Relaxed structures from a DFT study of Co on Ta's site in Ta3N5 (Cmcm)

They can include metastable forms and reference structures, such as a clean host or a free molecule. Learned potentials proposed many of the starting structures, and made any amorphous part.

A periodic cell (CoN100Ta59, charge +2), relaxed in r2SCAN with forces of up to 0.52 eV/Å left:
160
Lattice="5.8084 -5.1308 10.2984 5.8084 -5.1308 -10.2984 13.553 5.1308 0" pbc="T T T"
Ta 15.464 -1.353 -9.673
N 13.539 -1.961 -9.534
N 5.806 -4.736 -8.92
N 5.805 -4.271 -7.805
Ta 9.65 -3.067 -7.719
Ta 13.529 -3.104 -7.72
N 11.595 -2.408 -7.722
N 15.463 -2.423 -7.728
N 9.665 -4.624 -6.38
N 13.544 -4.644 -6.375
N 15.498 0.512 -6.382
N 9.682 -1.967 -5.878
N 13.542 -1.964 -5.913
N 17.394 -1.943 -5.94
N 21.329 -1.943 -5.941
Ta 9.701 -6.474 -5.781
N 5.803 -2.128 -5.778
Ta 7.739 -1.394 -5.791
Ta 11.613 -1.354 -5.766
Ta 15.465 -1.344 -5.782
Ta 19.359 -1.646 -5.678
Ta 13.54 -3.762 -4.537
Ta 17.355 -3.785 -4.531
Ta 9.696 -3.747 -4.532
N 19.363 -3.144 -4.462
Ta 15.469 1.379 -4.529
N 15.477 -3.159 -4.4
N 11.625 -3.148 -4.383
N 13.54 2.002 -4.368
Ta 5.808 -3.573 -4.281
N 3.831 -3.167 -4.334
N 7.777 -3.167 -4.344
N 19.356 -0.398 -4.179
N 9.716 -5.609 -3.937
N 13.563 -5.612 -3.928
N 7.784 -0.473 -3.909
N 11.63 -0.47 -3.922
N 15.445 -0.477 -3.934
N 11.616 -7.833 -2.552
Ta 9.647 -7.105 -2.572
Ta 13.599 -7.124 -2.571
N 9.712 -2.673 -2.562
N 13.567 -2.699 -2.577
N 17.439 -2.666 -2.617
N 21.273 -2.65 -2.621
Ta 3.791 -1.96 -2.554
Ta 7.837 -1.972 -2.553
Ta 11.648 -2.008 -2.573
Ta 15.489 -2.003 -2.58
N 11.614 2.446 -2.552
Ta 13.524 3.174 -2.591
N 5.811 -2.642 -2.549
Ta 19.352 -1.945 -2.538
N 15.451 2.478 -2.539
N 19.362 -0.44 -1.277
N 9.652 -5.608 -1.231
N 13.583 -5.615 -1.228
N 17.432 -5.604 -1.23
N 21.253 -5.607 -1.221
N 3.883 -0.47 -1.198
N 7.778 -0.471 -1.206
N 11.616 -0.483 -1.225
N 15.511 -0.481 -1.232
N 9.654 -8.308 -0.789
N 13.564 -8.308 -0.769
N 3.886 -3.163 -0.766
N 7.759 -3.157 -0.761
N 11.63 -3.16 -0.759
N 15.499 -3.154 -0.768
N 19.355 -3.118 -0.819
N 9.667 1.977 -0.753
Ta 11.615 -8.795 -0.746
N 13.549 1.95 -0.727
Ta 9.697 -3.773 -0.605
Ta 13.558 -3.78 -0.619
Ta 17.418 -3.759 -0.626
Ta 21.293 -3.754 -0.619
Ta 5.83 -3.724 -0.573
Ta 11.567 1.348 -0.624
Ta 15.539 1.349 -0.617
Ta 7.733 1.38 -0.605
Ta 13.546 3.527 0.53
Ta 17.415 -6.491 0.618
Ta 7.77 -1.36 0.635
Ta 11.627 -1.379 0.625
Ta 15.492 -1.382 0.623
Ta 19.365 -1.376 0.612
Ta 3.886 -1.345 0.64
N 11.608 -7.201 0.665
N 15.486 -7.103 0.74
Ta 9.694 -6.523 0.657
Ta 13.528 -6.522 0.661
N 21.288 -1.973 0.726
N 5.823 -1.969 0.76
N 9.693 -1.97 0.771
N 13.563 -1.966 0.766
N 17.436 -1.966 0.752
N 11.588 3.166 0.771
N 15.512 3.166 0.772
N 9.729 -4.654 1.227
N 5.82 -4.65 1.214
N 13.517 -4.649 1.225
N 17.434 -4.633 1.213
N 21.31 -4.624 1.225
N 3.853 0.501 1.248
N 7.73 0.49 1.235
N 11.589 0.482 1.22
N 15.516 0.48 1.219
Co 11.611 -7.622 2.61
N 9.657 -7.386 2.583
N 13.563 -7.387 2.587
Ta 5.826 -3.112 2.582
Ta 9.696 -3.124 2.579
Ta 13.551 -3.123 2.575
Ta 17.432 -3.105 2.57
Ta 21.321 -3.07 2.572
N 3.896 -2.429 2.57
N 7.759 -2.441 2.574
N 11.627 -2.425 2.577
N 15.498 -2.433 2.572
N 19.377 -2.391 2.562
Ta 11.575 2.011 2.567
Ta 15.521 2.013 2.57
N 13.551 2.669 2.572
N 9.736 -4.659 3.932
N 13.508 -4.654 3.933
N 5.824 -4.647 3.926
N 17.426 -4.634 3.923
N 11.582 0.487 3.929
N 15.526 0.489 3.93
N 5.822 -1.969 4.38
N 9.689 -1.971 4.382
N 13.56 -1.959 4.381
N 17.429 -1.967 4.382
N 21.287 -1.971 4.417
Ta 9.679 -6.528 4.506
Ta 7.763 -1.365 4.527
Ta 11.624 -1.377 4.523
Ta 15.488 -1.377 4.522
Ta 19.358 -1.375 4.529
Ta 5.835 -3.746 5.74
Ta 9.69 -3.772 5.766
Ta 13.555 -3.774 5.77
Ta 17.421 -3.755 5.767
Ta 15.569 1.35 5.767
N 3.894 -3.16 5.909
N 7.753 -3.156 5.911
N 11.623 -3.151 5.91
N 15.491 -3.142 5.909
N 9.638 -5.603 6.389
N 11.617 -0.478 6.38
N 15.505 -0.474 6.381
N 19.352 -0.459 6.389
N 9.691 -2.686 7.726
N 13.555 -2.697 7.729
Ta 11.63 -2.016 7.727
Ta 15.48 -2.01 7.729
N 19.344 -0.479 9.178
N 11.618 -3.15 9.538
Ta 9.685 -3.74 9.697

A periodic cell (CoN100Ta59, charge +4), relaxed in r2SCAN with forces of up to 0.15 eV/Å left:
160
Lattice="5.8084 -5.1308 10.2984 5.8084 -5.1308 -10.2984 13.553 5.1308 0" pbc="T T T"
Ta 15.467 -1.351 -9.676
N 13.546 -1.964 -9.542
N 5.802 -4.632 -8.319
Ta 9.67 -3.097 -7.728
Ta 13.536 -3.107 -7.728
N 11.608 -2.404 -7.728
N 15.468 -2.418 -7.726
N 5.82 -4.596 -7.151
N 9.685 -4.629 -6.383
N 13.547 -4.64 -6.382
N 15.493 0.512 -6.373
N 5.807 -2.151 -5.912
N 13.547 -1.962 -5.914
N 9.682 -1.949 -5.908
N 17.403 -1.933 -5.938
N 21.33 -1.934 -5.939
Ta 9.706 -6.478 -5.787
Ta 7.764 -1.385 -5.802
Ta 11.626 -1.346 -5.778
Ta 15.468 -1.348 -5.779
Ta 19.363 -1.639 -5.664
Ta 17.364 -3.78 -4.529
Ta 9.697 -3.741 -4.539
Ta 13.544 -3.75 -4.545
Ta 15.482 1.376 -4.529
N 3.85 -3.161 -4.37
N 7.767 -3.162 -4.386
N 11.622 -3.14 -4.396
N 15.482 -3.146 -4.402
N 19.368 -3.144 -4.446
N 13.554 2.023 -4.358
Ta 5.814 -3.594 -4.295
N 19.361 -0.402 -4.133
N 9.694 -5.596 -3.937
N 13.592 -5.602 -3.935
N 7.734 -0.484 -3.938
N 11.637 -0.465 -3.927
N 15.453 -0.468 -3.928
N 11.622 -7.804 -2.589
Ta 9.616 -7.086 -2.588
Ta 13.638 -7.102 -2.596
N 5.815 -2.675 -2.567
N 9.706 -2.677 -2.577
N 13.564 -2.698 -2.582
N 17.438 -2.665 -2.609
N 21.27 -2.638 -2.615
Ta 3.808 -1.952 -2.567
Ta 7.831 -1.972 -2.563
Ta 11.648 -2.001 -2.584
Ta 15.489 -2 -2.581
Ta 13.537 3.195 -2.624
Ta 19.343 -1.939 -2.527
N 11.633 2.467 -2.547
N 15.464 2.493 -2.542
N 19.356 -0.439 -1.262
N 9.705 -5.612 -1.218
N 13.535 -5.615 -1.22
N 17.443 -5.596 -1.23
N 21.261 -5.601 -1.227
N 3.888 -0.465 -1.219
N 7.782 -0.473 -1.222
N 11.622 -0.473 -1.232
N 15.51 -0.471 -1.235
Ta 11.62 -8.726 -0.863
N 9.654 -8.297 -0.788
N 13.574 -8.294 -0.776
N 3.896 -3.151 -0.769
N 7.763 -3.158 -0.774
N 11.629 -3.145 -0.765
N 15.496 -3.146 -0.77
N 19.361 -3.109 -0.8
N 9.672 1.983 -0.755
N 13.558 1.985 -0.707
Ta 9.703 -3.763 -0.608
Ta 13.554 -3.765 -0.621
Ta 17.421 -3.752 -0.628
Ta 21.29 -3.756 -0.628
Ta 5.841 -3.728 -0.569
Ta 11.555 1.35 -0.627
Ta 7.735 1.381 -0.613
Ta 15.565 1.351 -0.62
Ta 13.554 3.493 0.512
Ta 9.663 -6.52 0.647
Ta 13.572 -6.517 0.645
Ta 17.434 -6.478 0.621
Ta 7.774 -1.358 0.627
Ta 11.631 -1.372 0.624
Ta 15.492 -1.373 0.624
Ta 19.353 -1.371 0.626
Ta 3.897 -1.345 0.629
N 11.615 -7.283 0.745
N 21.296 -1.952 0.745
N 15.49 -7.08 0.75
N 5.831 -1.969 0.758
N 9.697 -1.978 0.761
N 13.564 -1.969 0.759
N 17.432 -1.958 0.752
N 11.594 3.196 0.783
N 15.522 3.196 0.784
N 9.71 -4.661 1.225
N 13.537 -4.657 1.222
N 5.825 -4.644 1.219
N 17.437 -4.623 1.215
N 21.298 -4.621 1.216
N 3.878 0.503 1.227
N 7.74 0.489 1.224
N 11.591 0.493 1.214
N 15.526 0.495 1.214
Co 11.62 -7.885 2.571
N 9.685 -7.512 2.569
N 13.544 -7.519 2.568
Ta 5.835 -3.103 2.571
Ta 9.699 -3.121 2.57
Ta 13.557 -3.121 2.57
Ta 17.431 -3.101 2.57
Ta 21.316 -3.099 2.569
N 3.905 -2.417 2.571
N 7.765 -2.428 2.571
N 11.631 -2.423 2.57
N 15.5 -2.419 2.569
N 19.372 -2.381 2.571
Ta 11.577 2.018 2.572
Ta 15.53 2.022 2.573
N 13.558 2.684 2.572
N 9.718 -4.661 3.917
N 13.538 -4.656 3.918
N 5.827 -4.643 3.922
N 17.44 -4.623 3.926
N 11.592 0.494 3.929
N 15.526 0.495 3.929
N 5.832 -1.968 4.385
N 9.698 -1.976 4.378
N 13.565 -1.969 4.38
N 17.433 -1.957 4.387
N 21.296 -1.952 4.393
Ta 9.662 -6.522 4.495
Ta 7.775 -1.357 4.516
Ta 11.631 -1.372 4.518
Ta 15.493 -1.373 4.518
Ta 19.354 -1.37 4.517
Ta 9.705 -3.761 5.748
Ta 5.842 -3.729 5.712
Ta 13.557 -3.766 5.762
Ta 17.424 -3.751 5.769
Ta 15.567 1.351 5.763
N 3.897 -3.15 5.912
N 7.764 -3.157 5.913
N 11.631 -3.145 5.906
N 15.499 -3.145 5.911
N 9.699 -5.611 6.359
N 11.622 -0.473 6.374
N 15.51 -0.472 6.377
N 19.355 -0.439 6.404
N 9.706 -2.674 7.718
N 13.564 -2.699 7.722
Ta 11.647 -2.002 7.725
Ta 15.49 -2.003 7.723
N 19.358 -0.407 9.274
N 11.621 -3.141 9.538
Ta 9.695 -3.741 9.68

A periodic cell (CoN100Ta59, charge -3, atomic moments summing to 2.9 μB), relaxed in r2SCAN:
160
Lattice="5.8084 -5.1308 10.2984 5.8084 -5.1308 -10.2984 13.553 5.1308 0" pbc="T T T"
Ta 15.494 -1.356 -9.678
N 13.561 -1.97 -9.541
N 5.808 -4.661 -9.098
Ta 9.659 -3.082 -7.724
Ta 13.553 -3.103 -7.724
N 11.629 -2.405 -7.724
N 15.491 -2.424 -7.724
N 9.669 -4.645 -6.381
N 13.552 -4.646 -6.377
N 15.501 0.487 -6.38
N 5.807 -4.662 -6.35
N 9.702 -1.982 -5.891
N 13.56 -1.97 -5.907
N 17.423 -1.974 -5.908
N 21.301 -1.972 -5.909
Ta 9.68 -6.49 -5.765
Ta 7.705 -1.401 -5.828
Ta 11.613 -1.372 -5.767
Ta 15.493 -1.356 -5.768
Ta 19.362 -1.338 -5.764
Ta 5.809 -3.759 -4.609
Ta 9.682 -3.754 -4.541
Ta 13.559 -3.762 -4.532
Ta 17.431 -3.762 -4.535
Ta 15.489 1.383 -4.539
N 3.87 -3.158 -4.393
N 7.75 -3.158 -4.395
N 11.627 -3.163 -4.383
N 15.493 -3.163 -4.387
N 19.362 -3.179 -4.379
N 13.546 1.968 -4.385
N 9.692 -5.611 -3.929
N 13.557 -5.611 -3.926
N 7.787 -0.484 -3.916
N 11.621 -0.483 -3.919
N 15.484 -0.48 -3.925
N 19.364 -0.481 -3.903
N 11.62 -7.807 -2.591
Ta 9.693 -7.142 -2.557
Ta 13.554 -7.147 -2.555
N 5.812 -2.676 -2.558
N 9.685 -2.703 -2.578
N 13.557 -2.697 -2.576
N 17.423 -2.7 -2.576
N 21.298 -2.704 -2.574
Ta 3.885 -2.011 -2.591
Ta 7.746 -2.016 -2.594
Ta 11.618 -2.027 -2.57
Ta 15.49 -2.016 -2.576
Ta 19.366 -2.013 -2.59
N 11.614 2.431 -2.572
N 15.49 2.427 -2.575
Ta 13.557 3.118 -2.558
N 9.641 -5.614 -1.234
N 13.597 -5.615 -1.233
N 17.431 -5.614 -1.23
N 21.293 -5.611 -1.224
N 3.884 -0.48 -1.22
N 7.749 -0.48 -1.223
N 11.616 -0.486 -1.225
N 15.495 -0.482 -1.226
N 19.357 -0.479 -1.224
N 9.677 -8.288 -0.756
N 13.558 -8.289 -0.754
N 3.873 -3.162 -0.759
N 7.749 -3.158 -0.757
N 11.62 -3.171 -0.76
N 15.49 -3.16 -0.762
N 19.354 -3.163 -0.763
N 9.685 1.968 -0.762
N 13.554 1.951 -0.769
Ta 5.811 -3.757 -0.63
Ta 9.676 -3.79 -0.618
Ta 13.559 -3.792 -0.615
Ta 17.428 -3.763 -0.619
Ta 21.296 -3.748 -0.61
Ta 7.75 1.369 -0.617
Ta 11.622 1.369 -0.614
Ta 15.494 1.374 -0.618
Ta 11.617 -8.889 -0.54
N 11.618 -7.025 0.649
Ta 17.422 -6.503 0.618
Ta 3.872 -1.359 0.616
Ta 7.75 -1.369 0.614
Ta 11.617 -1.373 0.617
Ta 15.487 -1.368 0.616
Ta 19.366 -1.367 0.618
Ta 13.554 3.793 0.617
N 15.511 -7.112 0.741
Ta 9.721 -6.531 0.68
Ta 13.514 -6.532 0.68
N 21.278 -1.982 0.739
N 5.81 -1.963 0.761
N 9.683 -1.959 0.764
N 13.554 -1.96 0.764
N 17.421 -1.972 0.758
N 11.616 3.157 0.759
N 15.493 3.159 0.76
N 5.812 -4.642 1.225
N 9.688 -4.641 1.225
N 13.549 -4.641 1.226
N 17.427 -4.646 1.226
N 21.31 -4.644 1.231
N 3.861 0.486 1.232
N 7.743 0.485 1.228
N 11.614 0.481 1.227
N 15.493 0.483 1.227
Co 11.617 -8.339 2.576
N 9.63 -7.466 2.574
N 13.604 -7.469 2.574
Ta 5.804 -3.112 2.574
Ta 9.68 -3.118 2.574
Ta 13.551 -3.117 2.575
Ta 17.429 -3.107 2.575
Ta 21.318 -3.08 2.574
N 3.875 -2.431 2.575
N 7.746 -2.43 2.575
N 11.618 -2.428 2.575
N 15.49 -2.429 2.575
N 19.353 -2.407 2.575
Ta 11.624 2.024 2.575
Ta 15.48 2.025 2.575
N 13.554 2.682 2.575
N 5.811 -4.643 3.924
N 9.688 -4.641 3.924
N 13.55 -4.641 3.924
N 17.428 -4.646 3.923
N 11.614 0.481 3.922
N 15.493 0.483 3.922
N 5.81 -1.963 4.388
N 9.682 -1.959 4.385
N 13.554 -1.96 4.385
N 17.421 -1.972 4.391
N 21.278 -1.982 4.41
N 11.617 -7.026 4.498
Ta 9.721 -6.531 4.47
Ta 7.749 -1.369 4.536
Ta 11.616 -1.373 4.533
Ta 15.486 -1.368 4.534
Ta 19.365 -1.367 4.532
Ta 5.811 -3.757 5.779
Ta 9.677 -3.79 5.767
Ta 13.56 -3.791 5.764
Ta 17.428 -3.763 5.768
Ta 15.495 1.374 5.767
N 3.873 -3.162 5.908
N 7.749 -3.159 5.906
N 11.62 -3.171 5.91
N 15.49 -3.16 5.912
N 9.642 -5.614 6.383
N 11.616 -0.486 6.375
N 15.494 -0.482 6.375
N 19.357 -0.479 6.374
N 9.685 -2.703 7.728
N 13.557 -2.697 7.726
Ta 11.618 -2.026 7.72
Ta 15.49 -2.016 7.726
N 19.363 -0.48 9.053
N 11.627 -3.162 9.533
Ta 9.681 -3.753 9.689

A periodic cell (CoN100Ta59, charge -1, atomic moments summing to 1 μB), relaxed in r2SCAN with forces of up to 0.12 eV/Å left:
160
Lattice="5.8084 -5.1308 10.2984 5.8084 -5.1308 -10.2984 13.553 5.1308 0" pbc="T T T"
Ta 15.49 -1.371 -9.684
N 13.552 -1.972 -9.539
N 5.806 -4.603 -9.035
Ta 9.654 -3.135 -7.724
Ta 13.543 -3.114 -7.725
N 11.615 -2.431 -7.724
N 15.485 -2.429 -7.724
N 9.685 -4.655 -6.371
N 13.551 -4.65 -6.372
N 5.805 -4.605 -6.411
N 15.482 0.479 -6.371
N 9.676 -1.972 -5.924
N 13.551 -1.972 -5.909
N 17.426 -1.959 -5.917
N 21.298 -1.96 -5.917
Ta 9.68 -6.503 -5.759
Ta 7.723 -1.398 -5.825
Ta 11.611 -1.373 -5.775
Ta 15.488 -1.371 -5.764
Ta 19.361 -1.314 -5.807
Ta 5.81 -3.743 -4.584
Ta 9.681 -3.759 -4.531
Ta 13.556 -3.762 -4.529
Ta 17.438 -3.755 -4.537
Ta 15.491 1.374 -4.531
N 7.745 -3.15 -4.405
N 11.617 -3.159 -4.391
N 15.494 -3.159 -4.388
N 3.874 -3.149 -4.403
N 19.365 -3.15 -4.397
N 13.556 1.976 -4.382
N 19.365 -0.466 -3.957
N 9.675 -5.609 -3.917
N 13.56 -5.613 -3.919
N 7.711 -0.499 -3.944
N 11.616 -0.484 -3.926
N 15.495 -0.479 -3.921
N 11.62 -7.83 -2.573
Ta 9.694 -7.142 -2.561
Ta 13.554 -7.147 -2.561
N 5.812 -2.698 -2.575
N 9.682 -2.701 -2.579
N 13.555 -2.701 -2.575
N 17.431 -2.693 -2.577
N 21.301 -2.693 -2.574
Ta 3.887 -2.012 -2.588
Ta 7.745 -2.017 -2.588
Ta 11.621 -2.019 -2.573
Ta 15.492 -2.016 -2.572
Ta 19.369 -2.005 -2.59
N 11.623 2.438 -2.574
N 15.493 2.438 -2.576
Ta 13.561 3.126 -2.56
N 9.722 -5.629 -1.206
N 13.519 -5.63 -1.206
N 17.426 -5.615 -1.224
N 21.305 -5.61 -1.228
N 3.868 -0.478 -1.232
N 7.752 -0.482 -1.231
N 11.624 -0.479 -1.226
N 15.487 -0.479 -1.224
N 19.367 -0.481 -1.234
N 3.873 -3.158 -0.763
N 7.752 -3.166 -0.765
N 11.618 -3.162 -0.76
N 15.487 -3.166 -0.762
N 19.364 -3.155 -0.767
N 9.685 1.972 -0.762
N 13.556 1.981 -0.752
N 9.681 -8.28 -0.746
N 13.552 -8.281 -0.745
Ta 11.617 -8.874 -0.568
Ta 5.813 -3.759 -0.626
Ta 9.685 -3.783 -0.611
Ta 13.55 -3.785 -0.61
Ta 17.427 -3.763 -0.621
Ta 21.299 -3.757 -0.62
Ta 7.747 1.37 -0.621
Ta 11.628 1.376 -0.614
Ta 15.486 1.377 -0.614
Ta 17.42 -6.504 0.626
Ta 3.873 -1.372 0.61
Ta 7.749 -1.372 0.612
Ta 11.618 -1.367 0.618
Ta 15.488 -1.366 0.618
Ta 19.366 -1.37 0.619
Ta 9.7 -6.528 0.677
Ta 13.533 -6.529 0.677
Ta 13.553 3.82 0.657
N 15.485 -7.103 0.774
N 5.811 -1.973 0.757
N 9.683 -1.969 0.76
N 13.554 -1.969 0.76
N 17.427 -1.969 0.757
N 21.301 -1.972 0.773
N 11.619 3.172 0.767
N 15.489 3.172 0.767
N 11.616 -7.132 0.852
N 9.675 -4.65 1.232
N 13.556 -4.651 1.232
N 21.289 -4.652 1.221
N 5.81 -4.648 1.222
N 17.427 -4.647 1.225
N 3.876 0.476 1.221
N 7.743 0.481 1.222
N 11.616 0.486 1.225
N 15.491 0.486 1.226
Co 11.609 -8.322 2.574
N 9.7 -7.592 2.574
N 13.533 -7.595 2.574
Ta 5.808 -3.114 2.574
Ta 9.677 -3.116 2.574
Ta 13.552 -3.114 2.574
Ta 17.429 -3.109 2.574
Ta 21.314 -3.131 2.574
N 3.877 -2.431 2.574
N 7.745 -2.427 2.575
N 11.616 -2.429 2.575
N 15.49 -2.425 2.575
N 19.36 -2.427 2.574
Ta 11.614 2.025 2.574
Ta 15.487 2.025 2.574
N 13.553 2.697 2.574
N 9.675 -4.65 3.917
N 13.558 -4.65 3.916
N 5.811 -4.648 3.927
N 17.428 -4.647 3.924
N 11.616 0.486 3.923
N 15.491 0.486 3.922
N 11.615 -7.129 4.296
N 5.811 -1.973 4.392
N 9.683 -1.969 4.389
N 13.553 -1.968 4.388
N 17.426 -1.969 4.392
N 21.3 -1.972 4.376
Ta 9.7 -6.527 4.474
Ta 7.748 -1.372 4.537
Ta 11.617 -1.367 4.532
Ta 15.487 -1.366 4.532
Ta 19.365 -1.37 4.53
Ta 5.814 -3.759 5.774
Ta 9.686 -3.783 5.759
Ta 13.551 -3.784 5.758
Ta 17.428 -3.763 5.768
Ta 15.488 1.376 5.762
N 3.874 -3.158 5.912
N 7.752 -3.166 5.914
N 11.619 -3.162 5.909
N 15.488 -3.166 5.912
N 9.721 -5.628 6.355
N 11.623 -0.478 6.375
N 15.487 -0.479 6.373
N 19.366 -0.48 6.382
N 9.682 -2.7 7.727
N 13.555 -2.701 7.724
Ta 11.621 -2.018 7.722
Ta 15.492 -2.016 7.722
N 19.365 -0.467 9.105
N 11.617 -3.159 9.54
Ta 9.68 -3.758 9.679

A periodic cell (CoN100Ta59, charge +1, atomic moments summing to 0.7 μB), relaxed in r2SCAN with forces of up to 0.56 eV/Å left:
160
Lattice="5.8084 -5.1308 10.2984 5.8084 -5.1308 -10.2984 13.553 5.1308 0" pbc="T T T"
Ta 15.473 -1.353 -9.676
N 13.544 -1.963 -9.535
N 5.803 -4.735 -8.952
N 5.794 -4.281 -7.766
Ta 9.65 -3.074 -7.718
Ta 13.532 -3.107 -7.722
N 11.6 -2.411 -7.724
N 15.467 -2.424 -7.731
N 9.674 -4.627 -6.377
N 13.547 -4.646 -6.374
N 15.489 0.506 -6.383
N 9.686 -1.969 -5.878
N 13.544 -1.967 -5.913
N 17.394 -1.948 -5.942
N 21.33 -1.947 -5.942
Ta 9.702 -6.479 -5.777
N 5.804 -2.113 -5.769
Ta 7.74 -1.397 -5.797
Ta 11.614 -1.359 -5.766
Ta 15.468 -1.349 -5.783
Ta 19.36 -1.62 -5.693
Ta 9.701 -3.754 -4.53
Ta 13.543 -3.768 -4.533
Ta 17.364 -3.78 -4.538
N 19.364 -3.125 -4.459
Ta 15.467 1.377 -4.53
N 11.629 -3.152 -4.379
N 15.481 -3.163 -4.397
N 13.538 1.988 -4.367
Ta 5.808 -3.568 -4.29
N 3.831 -3.169 -4.341
N 7.782 -3.168 -4.346
N 19.36 -0.393 -4.175
N 9.722 -5.613 -3.932
N 13.554 -5.615 -3.924
N 7.79 -0.474 -3.908
N 11.628 -0.474 -3.923
N 15.454 -0.481 -3.935
Ta 9.675 -7.126 -2.565
Ta 13.575 -7.141 -2.563
N 9.715 -2.676 -2.561
N 13.569 -2.699 -2.576
N 17.444 -2.665 -2.612
N 21.277 -2.658 -2.615
N 5.812 -2.644 -2.553
Ta 3.79 -1.966 -2.554
Ta 7.839 -1.973 -2.555
Ta 11.651 -2.007 -2.569
Ta 15.494 -2.003 -2.578
N 11.608 2.436 -2.561
Ta 13.524 3.147 -2.574
N 11.618 -7.85 -2.543
Ta 19.361 -1.945 -2.539
N 15.456 2.461 -2.549
N 19.365 -0.441 -1.272
N 9.667 -5.613 -1.229
N 13.571 -5.62 -1.226
N 17.433 -5.607 -1.231
N 21.268 -5.606 -1.225
N 3.868 -0.47 -1.201
N 7.778 -0.471 -1.205
N 11.623 -0.484 -1.222
N 15.506 -0.483 -1.228
N 9.658 -8.297 -0.782
N 13.56 -8.298 -0.764
N 3.879 -3.161 -0.767
N 7.759 -3.158 -0.761
N 11.631 -3.167 -0.759
N 15.501 -3.163 -0.771
N 19.358 -3.119 -0.815
N 9.672 1.978 -0.758
N 13.548 1.957 -0.741
Ta 11.614 -8.84 -0.639
Ta 9.697 -3.78 -0.605
Ta 13.56 -3.785 -0.617
Ta 17.423 -3.761 -0.628
Ta 21.297 -3.753 -0.624
Ta 5.821 -3.724 -0.572
Ta 7.74 1.382 -0.607
Ta 11.592 1.36 -0.615
Ta 15.51 1.36 -0.609
Ta 17.419 -6.494 0.617
Ta 7.767 -1.363 0.634
Ta 11.626 -1.377 0.62
Ta 15.491 -1.379 0.617
Ta 19.364 -1.374 0.614
Ta 3.879 -1.349 0.639
Ta 13.549 3.651 0.56
N 11.609 -7.183 0.696
N 15.489 -7.103 0.742
Ta 9.69 -6.523 0.659
Ta 13.534 -6.523 0.661
N 21.287 -1.973 0.728
N 5.82 -1.97 0.761
N 9.692 -1.97 0.769
N 13.563 -1.97 0.763
N 17.434 -1.969 0.752
N 11.59 3.147 0.764
N 15.511 3.145 0.765
N 5.816 -4.651 1.217
N 9.715 -4.652 1.228
N 13.528 -4.65 1.226
N 17.438 -4.635 1.213
N 21.305 -4.625 1.222
N 3.856 0.498 1.246
N 7.731 0.487 1.234
N 11.602 0.476 1.228
N 15.504 0.474 1.227
Co 11.609 -7.587 2.616
N 9.647 -7.388 2.586
N 13.571 -7.398 2.59
Ta 5.822 -3.115 2.588
Ta 9.694 -3.123 2.581
Ta 13.552 -3.122 2.574
Ta 17.431 -3.107 2.572
Ta 21.318 -3.076 2.574
N 3.895 -2.431 2.57
N 7.756 -2.441 2.575
N 11.625 -2.428 2.577
N 15.497 -2.434 2.574
N 19.373 -2.398 2.563
Ta 11.584 2.017 2.553
Ta 15.514 2.017 2.556
N 13.553 2.68 2.569
N 9.73 -4.658 3.931
N 13.51 -4.655 3.93
N 5.821 -4.646 3.929
N 17.427 -4.638 3.921
N 11.591 0.487 3.928
N 15.519 0.489 3.929
N 5.821 -1.97 4.383
N 9.687 -1.97 4.385
N 13.558 -1.961 4.381
N 17.429 -1.968 4.384
N 21.284 -1.975 4.42
Ta 9.68 -6.531 4.5
Ta 7.76 -1.367 4.532
Ta 11.621 -1.376 4.525
Ta 15.488 -1.373 4.525
Ta 19.359 -1.369 4.538
Ta 5.832 -3.756 5.765
Ta 9.689 -3.776 5.77
Ta 13.555 -3.777 5.768
Ta 17.419 -3.757 5.768
Ta 15.56 1.356 5.764
N 3.892 -3.16 5.908
N 7.753 -3.158 5.911
N 11.622 -3.156 5.91
N 15.488 -3.145 5.908
N 9.636 -5.606 6.391
N 11.619 -0.475 6.379
N 15.497 -0.472 6.38
N 19.353 -0.47 6.388
N 9.687 -2.695 7.726
N 13.553 -2.699 7.727
Ta 11.623 -2.02 7.724
Ta 15.479 -2.013 7.729
N 19.344 -0.48 9.131
N 11.619 -3.153 9.537
Ta 9.681 -3.74 9.695
